| Crystal | Space group | System | Functional | Average volume per atom [Å^3/atom] | experiment |
|---|---|---|---|---|---|
| WSiC2 | P3m1, No. 156 | - | DFT-PBE | 12 | - |
| CSi4 | R-3m | - | RPBE | 17 | - |
| Sc2GeSiO7 | C2/m, No. 12 | C2/m order with 100% unlike pairs | DFT-PBEsol | 12 | - |
| LaPd2Sb2 | P4/nmm, No. 129 | - | DFT-r2SCAN | 23 | - |
| In4GaPSb4 | Cm, No. 8 | +2% biaxial strain in the (010) plane | PET-MAD-S 1.6+D3(BJ) (machine-learned potential) | 32 | - |
| rock salt lutetium(III) nitride | - | - | r²SCAN+D4 | 13 | volume = 13.53 Å³/atom (diffraction) |
| NaFe4As12 | Im-3 | - | DFT-PBE | 17 | - |
| PtGeSSe | P4mm, No. 99 | - | MACE-MPA-0 (machine-learned potential) | 19 | - |
| RbNa2CoO3 | Pmmn, No. 59 | - | PBE+U | 17 | - |
| SrBaHf2O6 | P4/mmm, No. 123 | - | DFT-PBEsol | 14 | - |
| CaPtBi | P-6m2, No. 187 | at 2 GPa | DFT-PBEsol | 23 | - |
| Zr5Bi3P | P63/mcm, No. 193 | - | DFT-PBE | 22 | - |